Computed values

GGA-PBEsol run on hcp Fe in P63/mmc finished: volume = 9.8 Å³ per atom [lab value: Fe (Im-3m): volume = 11.64 Å³/atom (10 K, diffraction)]
r²SCAN+D3(BJ) run on ZrSeS in P3m1, in the SnSeS lattice finished: mean electron mass = 0.67 electron masses
DFT-LDA run on ReW3Se4Te4 in P3m1 finished: net moment = 0.00 μB per atom
GGA-PBE run on cubic sodium metatantalate, uniaxially strained by -3% along [001] finished: volume = 12.4 Å³ per atom [lab value: unstrained NaTaO3 (Pm-3m): volume = 12.15 Å³/atom (diffraction)]
GGA-PBE run on lanthanum titanium trioxide in P3m1 finished: density = 5.774 g/cm³, mean distance to the nearest neighbour = 2.170 Å, lattice constant a = 3.658 Å, lattice constant c = 5.826 Å, mean distance from the Ti site to its 4 nearest neighbours = 2.079 Å
optB88-vdW run on MnCoPtNi in Pmmm finished: density of states within about 0.2 eV of the Fermi level = 1.094 states/eV per atom, spin polarisation near the Fermi level = 35.00 %, largest spin moment on one atom = 2.845 μB
GGA-PBEsol run on CuZn2GaS4 in I-42m, -0.75% uniaxial strain along [001] finished: energy relative to the unstrained cell = 0.215 meV/atom, uniaxial stress, positive in tension = -0.457 GPa
DFT-LDA run on InGaAsSb in Pmm2 finished: energy of formation = -0.16 eV per atom